Simulation summary

Li2HgSnSeTe3 (Cm) / MACE-MPA-0 (machine-learned potential) / volume per atom: 32.0 Å^3/atom
Ba3Lu2O7 (I4/mmm, tetragonal), (110)-plane biaxial strain: +1% / r²SCAN / cell parameter a: 4.285 Å / cell parameter along the c axis: 22.08 Å / ρ_calc: 7.157 g/cm³ / average nearest-neighbor distance: 2.302 Å / shortest center-to-vertex distance in the Ba coordination polyhedron: 2.624 Å / maximum distance from Ba to its first-shell neighbors: 3.068 Å
tiemannite (mercury(II) selenide), (110)-plane biaxial strain: +1% / PBEsol+D3 / volume per atom: 28.2 Å^3/atom; vs experimental value: unstrained HgSe (F-43m): volume = 28.07 Å³/atom (diffraction)
MgPt6Sn (P4/mmm), on the lattice of MgPt6Al / r²SCAN / 300 K lattice-scattering resistivity in the basal plane: 22.65 μΩ·cm / phonon-limited electrical resistivity ρ_c at 300 K: 22.14 μΩ·cm / electron-phonon coupling constant λ: 0.399 / conduction-electron mean free path at 300 K: 5.568 nm
Y2In2Se3S3 (P1, triclinic) / PBEsol / formation energy per atom: -1.22 eV per atom
gahnite (zinc aluminate) / HSE06 (remark: without LO-TO splitting) / highest optical phonon frequency at Γ: 784 cm-1; vs experimental value: highest zone-centre phonon = 758 cm⁻¹ (single crystal, Raman)
Na3AuI2 (I4/mmm, tetragonal) / r²SCAN+D3(BJ) / electron effective mass: 0.59 m₀
TiS2 (P42/mnm) / LDA+U / volume per atom: 19.1 Å^3/atom; vs experimental value: TiS2 (C2/m): volume = 39.12 Å³/atom (diffraction)
Al3P2As (P-4m2, tetragonal) / PBEsol / K_0: 82 GPa
Mo4S5Se3 (Cm, monoclinic) / r²SCAN+D3(BJ)-ATM / volume per atom: 19.2 Å^3/atom
AgCuO2 (Pmmm) / LDA / mean density of states in a window of roughly ±0.2 eV centred on E_F: 0.489 states/eV per atom / average Fermi velocity: 3.449 10⁵ m/s / unscreened plasma energy averaged over polarisation directions: 3.721 eV / orientationally averaged ρλ figure of merit: 13.41 10⁻¹⁶ Ω m²
PdPtAu2Cu2In2 (C222, orthorhombic) / GAM / mean density of states in a window of roughly ±0.4 eV centred on E_F: 0.361 states/eV per atom
Si2CGe (P6_3mc, hexagonal) / LDA (VWN) / mean density of states in a window of roughly ±0.2 eV centred on E_F: 0.175 states/eV per atom
Cd2MnS3 (P6_3mc, hexagonal), at the lattice parameters of Cd2ZnS3 / r²SCANh / largest single-site spin moment (m_max): 4.486 μB
Li4SrAs2 (R-3m, rhombohedral) / PBEsol / ρ_calc: 3.353 g/cm³ / average nearest-neighbor distance: 2.660 Å / cell parameter a: 4.374 Å / cell parameter along the c axis: 23.78 Å / average distance from the As site to its 7 nearest neighbors: 2.662 Å
stannite Cu2MnSnS4 (I-42m), +1% biaxial strain in the (110) plane / PBEsol / net magnetization: 0.60 μB/atom; vs experimental value: unstrained Cu2MnSnS4 (I-42m): saturation moment per atom = 0.5875 μB (in a saturating field, 1.4 K, vibrating-sample magnetometry)